| Formula | Space group | Case | Theory | Remark | Result | measured |
|---|---|---|---|---|---|---|
| In2PAs | R3m | (11-20) surface, 8.5 Å film | r2SCAN+D4 | - | ionisation energy 5.30 eV | - |
| B4NP3 | Pmm2 | neutral vacancy on the phosphorus sublattice (site 2 of 2), 32 atoms per supercell | GGA-PBE | doubtful | net μ_spin per cell 1 μB | - |
| InGaAl4As4Sb2 | Cm | - | GGA-PBEsol | - | cell volume per atom 25.6 Å³/atom | - |
| Hf4Co7Ge6 | Im-3m | neutral Hf-on-Co antisite (6-fold site), 34-atom cell | GGA-PBEsol | - | average outward relaxation of the first-neighbor shell around the defect 0.105 Å; maximum host-atom displacement 0.105 Å | - |
| rock-salt LaN | Fm-3m | - | RPBE | - | cell volume per atom 19.2 Å³/atom | volume = 18.30 Å³/atom (diffraction) |
| ordered In0.75Ga0.25Se0.75S0.25 | Cm | nanosheet, 2 ML | LDA | doubtful | ionisation energy 5.54 eV | - |
| cobalt(II) selenide | P63/mmc | (10-10) facet, film 6.2 angstroms in thickness | GGA-PBE | - | DOS within ~0.2 eV of EF 1.026 states/eV per atom | - |
| TaMoS4 | P-3m1 | antimony atom occupying a tantalum lattice site, substituted fraction x = 1/6 | LDA | - | DOS within ~0.4 eV of EF 0.287 states/eV per atom | - |
| ordered AgGaS1.5Te0.25Se0.25 | P1 | magnesium atom occupying a gallium lattice site (site 3 of 4), x_Mg = 12.5% | GGA-PBE | - | cell parameter a 6.844 Å; length of lattice vector b 6.951 Å; unit cell dimension c 8.302 Å; average distance from the dopant site to its 4 nearest neighbors 2.479 Å; ΔV_atom/V_atom 0.587 % | - |
| ordered Sn0.75Ge0.25S0.25Se1.75 | Pm | nanosheet, 2 ML | PBE0@PBE | - | calculated bandgap energy 1.70 eV | - |
| C | Fd-3m | - | LDA | - | bulk modulus K 466 GPa | bulk modulus = 443 GPa (diamond) |
| TiBiRu2O6 | R3 | - | GGA-PBEsol | doubtful: the cell and its end members may not have kept one structure | mixing energy relative to BiRuO3 and TiRuO3 in the R3c structure 108.2 meV per atom | - |
| magnesium hafnate | R3c | neutral vacancy on the hafnium sublattice, 40 atoms per supercell | PW91 | - | net μ_spin per cell 4 μB; maximum spin magnetic moment on a single atom 0.697 μB | - |
| wurtzite cadmium sulfide | P63mc | (10-10) facet, film 3.6 angstroms in thickness | PBE+D3(BJ) | - | ionisation energy 5.80 eV | CdS (P63mc): ionisation energy = 7.26 eV (photoemission) |
| In2GaSe2S | Cm | sheet, 2 layers | PBE+D3(BJ) | - | average nearest-neighbor distance 2.526 Å; out-of-plane distance between the outermost atoms 13.64 Å; average layer spacing d_avg 8.182 Å | - |
| B2Te5 | I4/m | (100) surface, 3.8 Å film | HSE06 | doubtful: the cell's symmetry or starting geometry may have kept it from a lower structure | calculated bandgap energy 0.00 eV | - |